First-principles data

HfZr4Zn5 (P4/mmm, No. 123), uniaxially strained by -1.6% along [100]; PBEsol; average DOS within approximately ±0.2 eV of the Fermi level 0.275 states/eV per atom; strain energy per atom 1.135 meV/atom; axial stress under uniaxial loading (tensile positive) -1.271 GPa
B7NP6 (R3m, No. 160); MACE-MPA-0 (machine-learned potential); lowest q = 0 optical phonon frequency ν_opt (minus sign if imaginary) 91.30 cm^-1
Nb2WSe6 (C2/m); OFR2 (remark: doubtful); average DOS within approximately ±0.2 eV of the Fermi level 0.309 states/eV per atom
Cs2CrF4 (I4/mmm, No. 139); r2SCAN+rVV10 (remark: not the ground state); computed band gap 1.2 eV
B4N2PAs (Cm, No. 8); MS-B86bl (remark: doubtful: it includes the strain energy of another functional's geometry); formation enthalpy 0.0 eV per atom
Ti2Ir2Co2MgGa (P-4m2, No. 115); PBEsol; average volume per atom 13 Å³/atom
V5AlC2 (Immm, No. 71); HSEsol; average DOS within approximately ±0.2 eV of the Fermi level 0.327 states/eV per atom
Ag2PdO2 (Immm); r2SCAN; average volume per atom 13 Å³/atom; vs lab value: volume = 13.56 Å³/atom (diffraction)
Au5Zn4Al (P4/mmm); r2SCAN; average DOS within approximately ±0.2 eV of the Fermi level 0.220 states/eV per atom
Ir2CoPt (P4mm, No. 99), uudd state; HSE06; average DOS within approximately ±0.4 eV of the Fermi level 0.611 states/eV per atom; largest atomic spin magnetic moment 2.301 μ_B
Fe5Ga (C2/m, No. 12), FM; r2SCAN; cell length a 8.601 Å; cell length b 4.078 Å; cell length c 5.017 Å; density 8.074 g/cm^3; mean nearest-neighbour (NN) spacing 2.460 Å; β (conventional cell) 125.4 deg
Rb2MgIBr3 (Immm, No. 71); evGW0@PBEsol; computed band gap 5.8 eV
hcp nickel, +1.5% [0001]/[1-100] shear strain; EAM (force field); strain energy per atom 0.373 meV/atom; shear stress 0.727 GPa
BeAu2SiTe4 (I-42m, No. 121); MACE-MPA-0 (machine-learned potential); lowest q = 0 optical phonon frequency ν_opt (minus sign if imaginary) 35.89 cm^-1
tin(II) oxide (Pmn2_1, No. 31), -0.5% isotropic strain within the (100) plane; rev-vdW-DF2; direction-averaged hole mass mh (harmonic mean) 0.892 m0; strain energy per atom 0.263 meV/atom; average in-plane stress (tensile positive) -0.172 GPa
Ba3HfMn2O9 (P-3m1); DD-r2SCANH; computed band gap 2.6 eV
LaPdCuZn (R3m, No. 160), -0.5% isotropic strain within the (0001) plane; r2SCAN; average volume per atom 20 Å³/atom
carbon bisulfide (Cmce, No. 64), -2.4% isotropic strain within the (001) plane; LDA (remark: doubtful: it relaxed to a cell whose proportions differ from the given one's by over 8%); E_onset (α = 10 μm⁻¹) 2.575 eV; power reflection coefficient at 589 nm 27.13 %; real refractive index (589 nm) 3.174; extinction coefficient k at 589 nm 0.000; real refractive index (193 nm) 1.744; extinction coefficient k at 193 nm 0.245
Nb2BiS6 (C2/m, No. 12), -1% isotropic strain within the (001) plane; PBEsol+DMFT; long-time d-shell moment in the paramagnet (maximum over sites) 0.037 μ_B; max. instantaneous d moment 1.659 μ_B; ratio of the quasiparticle effective mass to the band mass 1.070
MoPt3 (Pm-3m, No. 221), +0.75% isotropic strain within the (001) plane; HSE06; computed band gap 0.0 eV
Pt3Ag5 (Cmmm, No. 65); PBEsol; θD from elastic constants 229.2 K
CoIrGeSi3 (R3m, No. 160); r2SCAN; K0 166 GPa
Pb2Al2O5 (Immm); PBEsol; computed smallest direct gap 2.062 eV
Ni3Ga (Fm-3m, No. 225); PBEsol; average DOS within approximately ±0.2 eV of the Fermi level 0.773 states/eV per atom; Fermi velocity averaged over the Fermi surface 3.066 10⁵ m/s
BeCu2TiTe4 (I-4); HSE06; computed smallest direct gap 1.550 eV
Sr3Fe3Si2NbO14 (P321), spins parallel; OFR2 (remark: doubtful: differences from other cells or methods may come from unequal k-meshes, smearings or other settings); largest atomic spin magnetic moment 3.931 μ_B; vs lab value: Sr3Fe3Si2NbO14 (P321): ordered moment = 3.87 μB (for Fe, 1.8 K, neutron powder diffraction)
CoPt6In (P4/mmm, No. 123), +0.5% isotropic strain within the (001) plane; PBEsol (remark: not the ground state); magnetic moment per atom 0.4 μB/atom
CrIr (P4/mmm, No. 123), at the lattice parameters of VIr; MACE-MPA-0 (machine-learned potential); VRH shear modulus G 157.1 GPa; E_VRH 367.8 GPa; elastic modulus C11 393.9 GPa; elastic modulus C12 28.50 GPa; elastic modulus C13 114.6 GPa; elastic modulus C33 380.4 GPa
Ba2ScFeO6 (P4/mmm, No. 123), ↑↑↓ spin order; rVV10; largest atomic spin magnetic moment 2.466 μ_B
Pd7Pb (Fm-3m, No. 225); HSE06; average DOS within approximately ±0.2 eV of the Fermi level 0.782 states/eV per atom
SrCuO6I (P312, No. 149); mBEEF; average DOS within approximately ±0.4 eV of the Fermi level 0.552 states/eV per atom
A15 V3Au (Pm-3n, No. 223); PBEsol; average DOS within approximately ±0.2 eV of the Fermi level 1.758 states/eV per atom; VRH shear modulus G 75.73 GPa; E_VRH 202.9 GPa; elastic modulus C11 378.9 GPa; elastic modulus C12 127.6 GPa; elastic modulus C44 53.28 GPa